Task: estimate the HSE06 result for Al8Hg6PbTe20 [I-4].
Answer: calculated band gap 0.80 eV

Q: What does RPBE give for the Co3Pt5 (221) surface [Cmmm]?
A: The ΔE_ads of undissociated O2 at the RPBE level is -0.80 eV.

Q: What does r2SCAN give for Gd3NO5Si [Cmc2_1] (remark: the magnetic order is undecided)?
A: The energetic preference for ferromagnetism over the lowest-lying alternative ordering is -3.4 meV per magnetic atom.

Task: estimate the r2SCAN result for IrRuSb2Te2 [P2_1/c].
Answer: mass density 9.77 g/cm3, E_compound − E_competing phases 78 meV/atom and E_coh per atom 4.19 eV per atom

Q: What does r2SCAN give for B8Ga2In2Ti7 [Pmn2_1]?
A: The volume is 12.2 Å^3/atom.

Q: What does r2SCAN+rVV10 give for Bi3Se2S2 [C2/m]?
A: The calculated band gap is 0.00 eV.

Q: What does HSE06+D3 give for SiSe2 [P42/nmc]?
A: The volume is 23.9 Å^3/atom.
As measured, SiSe2 (Ibam) has a volume of 28.28 Å³/atom (diffraction).

Q: What does r2SCAN+rVV10 give for S3Tl2Zr [P2_1/m]?
A: The mass density is 6.52 g/cm3, the E_compound − E_competing phases is -19 meV/atom and the E_coh per atom is 4.48 eV per atom.

Q: What does the study of adsorption in HSE06 (starting from r2SCAN's structures) give for the La2O5Ti (100) surface [P2_1/c] (slab: large)?
A: The OH adsorption energy (HSE06) is 1.65 eV.

Q: What does the study of doping limits (r2SCAN, against HSE06's band edges) give for CaIn2As2 [R-3m]?
A: The EF − EV at the p-type doping limit is -1.22 eV and the E_CBM − E_pin for n-type doping is -0.31 eV.

Task: estimate the r2SCAN+D4 result for O20S3Te6 [Pm].
Answer: magnetization M 0.00 μ_B/atom

Task: estimate the r2SCAN+rVV10 result for Cl2NTa [P6_3/m].
Answer: incompressibility 26 GPa

Task: estimate the r2SCAN result for SbSc3Si [P4/nmm].
Answer: calculated band gap 0.00 eV

Q: What does r2SCAN give for Al5C3N [P63mc]?
A: The heat of formation is -0.48 eV per atom.

Q: What does r2SCAN give for Ba2CsLiNb2O10Ti [P4/nmm]?
A: The volume is 13.8 Å^3/atom.

Q: What does r2SCAN give for O4OsSb [C2/c]?
A: The largest atomic magnetic moment is 0.96 Bohr magnetons, the saturation magnetic polarisation Js is 0.00 T and the energetic preference for ferromagnetism over the lowest-lying alternative ordering is -116 meV per magnetic atom.